{"compound": "cubic tetracobalt nitride", "space_group": "No. 221", "method": "MS-PBEl", "average DOS within approximately ±0.2 eV of the Fermi level [states/eV per atom]": 0.993, "degree of spin polarisation around EF [%]": -77.44, "largest on-site spin moment [Bohr magnetons]": 2.027, "measured": "Co4N (Pm-3m): ordered moment = 1.43 μB (film, for Co, 300 K, XMCD)"}
{"compound": "tetragonal SrNiGa6", "space_group": "No. 123", "method": "WC", "average DOS within approximately ±0.2 eV of the Fermi level [states/eV per atom]": 0.283}
{"compound": "VSi4C5", "space_group": "R3m", "method": "r2SCAN", "average DOS within approximately ±0.2 eV of the Fermi level [states/eV per atom]": 0.118, "degree of spin polarisation around EF [%]": 78.66, "largest on-site spin moment [Bohr magnetons]": 0.932}
{"compound": "Hf2V3Co", "space_group": "R-3m", "method": "SCAN", "average DOS within approximately ±0.2 eV of the Fermi level [states/eV per atom]": 0.723}
{"compound": "tetragonal ZrIn2Ga", "space_group": "No. 139", "method": "HSE06", "average DOS within approximately ±0.2 eV of the Fermi level [states/eV per atom]": 0.246, "average Fermi velocity [10⁵ m/s]": 8.618, "arithmetic mean of the Voigt and Reuss shear moduli [GPa]": 65.36, "aggregate Young's modulus Y (VRH) [GPa]": 158.9, "elastic constant C11 [GPa]": 162.8, "elastic constant C12 [GPa]": 86.30}
{"compound": "orthorhombic CrGa2Bi2", "space_group": "No. 72", "method": "r2SCAN", "average DOS within approximately ±0.2 eV of the Fermi level [states/eV per atom]": 0.204, "degree of spin polarisation around EF [%]": -12.82, "largest on-site spin moment [Bohr magnetons]": 2.434}
{"compound": "cubic ZnFe3S4", "space_group": "No. 215", "method": "WC", "remark": "not the ground state; doubtful", "average DOS within approximately ±0.2 eV of the Fermi level [states/eV per atom]": 1.013, "arithmetic mean of the Voigt and Reuss shear moduli [GPa]": 23.59, "aggregate Young's modulus Y (VRH) [GPa]": 64.79, "elastic constant C11 [GPa]": 142.3, "elastic constant C12 [GPa]": 56.64, "elastic constant C44 [GPa]": 15.47}
{"compound": "rhombohedral Ni2CuSn4", "space_group": "No. 166", "system": "biaxially strained by -1% in the (0001) plane", "method": "r2SCAN", "average DOS within approximately ±0.2 eV of the Fermi level [states/eV per atom]": 0.327, "strain energy [meV per atom]": 2.128, "average in-plane stress (σxx + σyy)/2 (tensile > 0) [GPa]": -1.784}
{"compound": "tetragonal NbRu5Al4", "space_group": "No. 123", "method": "r2SCAN+SOC", "average DOS within approximately ±0.2 eV of the Fermi level [states/eV per atom]": 0.569}
{"compound": "monoclinic HfPtTe4", "space_group": "No. 12", "method": "rSCAN", "average DOS within approximately ±0.2 eV of the Fermi level [states/eV per atom]": 0.272}
{"compound": "Pt2AuSn4", "space_group": "R-3m", "system": "+2% biaxial strain in the (0001) plane", "method": "r2SCAN", "average DOS within approximately ±0.2 eV of the Fermi level [states/eV per atom]": 0.316, "strain energy [meV per atom]": 10.05, "average in-plane stress (σxx + σyy)/2 (tensile > 0) [GPa]": 3.523}
{"compound": "CoPtNi3Al3", "space_group": "Amm2", "system": "+1.5% biaxial strain in the (010) plane", "method": "PBEsol", "average DOS within approximately ±0.2 eV of the Fermi level [states/eV per atom]": 0.643, "strain energy [meV per atom]": 5.877, "average in-plane stress (σxx + σyy)/2 (tensile > 0) [GPa]": 5.101}